Cd3MgS3Se (P3m1, no. 156), ε_biax = -1.2% in the (0001) plane | WC | average volume per atom 25.0 A^3/atom
sodium hydrogen selenide (P21/m, no. 11) | CAM-B3LYP | average volume per atom 19.8 A^3/atom
TiWSi2C4 (P3m1) | DFT (PBEsol) | average volume per atom 11.5 A^3/atom
F2GeN2Sr2 (P-3m1, no. 164) | PET-MAD-S 1.6 (machine-learned potential) | average volume per atom 18.9 A^3/atom
LuRhH6 (R-3m) | revTPSS (remark: doubtful: the result may have an error that comes from the set-up or the analysis) | average volume per atom 7.2 A^3/atom
GaInSSe (Pm, no. 6) | WC | average volume per atom 28.3 A^3/atom
gold(II) sulfate (I-4, no. 82) | hybrid DFT (HSE06) | average volume per atom 14.1 A^3/atom; vs experiment: AuSO4 (Pbca): volume 14.71 Å³/atom (diffraction)
Cd2Te3Zn (P3m1, no. 156), ε_biax = -0.5% in the (0001) plane | SevenNet-0 (machine-learned potential) | average volume per atom 33.9 A^3/atom
Al3Ga3P2Sb4 (P3m1, no. 156), under uniaxial strain of +0.75% in the [11-20] direction | DFT (r2SCAN) | average volume per atom 26.2 A^3/atom
Al2As3In2P (Fmm2, no. 42) | MACE-MPA-0 (machine-learned potential) | average volume per atom 25.5 A^3/atom
Bi2Ge2Te5 (R3m, no. 160) | r²SCAN+rVV10 | average volume per atom 31.7 A^3/atom
As3GaIn4Sb2 (R3m, no. 160) | PET-OMat-S (machine-learned potential) | average volume per atom 31.3 A^3/atom
Cs2K2BeAs2 (R-3m) | DFT (PBEsol) | average volume per atom 37.8 A^3/atom
L12 titanium trialuminide, under uniaxial strain of -0.5% in the [110] direction | vdW-DF3-opt1 | average volume per atom 15.4 A^3/atom
HgMgO2 (R-3m, no. 166) | MACE-MPA-0 (machine-learned potential) | average volume per atom 14.0 A^3/atom
L10 NiFe (P4/mmm), +1.5% uniaxial strain along [100] | DFT (LDA) | average volume per atom 10.4 A^3/atom; vs experiment: unstrained NiFe (P4/mmm): volume 11.49 Å³/atom (diffraction)
Al4AsInN4 (R3m, no. 160) | DFT (r2SCAN) | average volume per atom 13.4 A^3/atom
AlGaYZn2 (F222, no. 22) | MACE-MPA-0 (machine-learned potential) | average volume per atom 18.5 A^3/atom
Be2S5SnZn2 (Imm2, no. 44) | optB88-vdW | average volume per atom 19.3 A^3/atom
Fe3GaIn2Ir3Ti3 (Imm2, no. 44) | DFT (PBEsol) | average volume per atom 14.0 A^3/atom
AlGaP2 (P21/m, no. 11) | PET-MAD-S 1.6+D3(BJ) (machine-learned potential) | average volume per atom 20.4 A^3/atom
yttrium niobate (F-43m, no. 216) | r²SCAN+D3(BJ)-ATM | average volume per atom 32.0 A^3/atom; vs experiment: YNbO4 (C2/c): volume 12.36 Å³/atom (diffraction)
Cr4Ga (I4/m, no. 87) | DFT (LDA) | average volume per atom 11.3 A^3/atom
BeHPSr (P3m1, no. 156) | DFT (LDA) | average volume per atom 14.3 A^3/atom
HgPbS3Te2Zn3 (Cm, no. 8) | MACE-MPA-0+D3(BJ) (machine-learned potential) | average volume per atom 26.0 A^3/atom
CaGa2Se4 (P-42m) | DFT (LDA) | average volume per atom 27.4 A^3/atom; vs experiment: CaGa2Se4 (Fddd): volume 25.00 Å³/atom (diffraction)
FeNbO4 (Cmmm) | MACE-MPA-0 (machine-learned potential) (remark: not the ground state) | average volume per atom 11.5 A^3/atom; vs experiment: FeNbO4 (P2/c): volume 10.82 Å³/atom (diffraction)
Al4Rh3Ru (Pmmm, no. 47) | hybrid DFT (HSE06) | average volume per atom 13.0 A^3/atom
C4HfSiZr2 (P3m1, no. 156) | DFT (LDA) | average volume per atom 14.2 A^3/atom
Ba2O6PbPt2Sr (Cm, no. 8) | DFT (PBEsol) | average volume per atom 16.2 A^3/atom
CaO6Sn2Sr (Imm2, no. 44) | hybrid DFT (HSE06) | average volume per atom 12.9 A^3/atom
Ti3Co2Cu (P4/mmm) | DFT (PBEsol) | average volume per atom 13.1 A^3/atom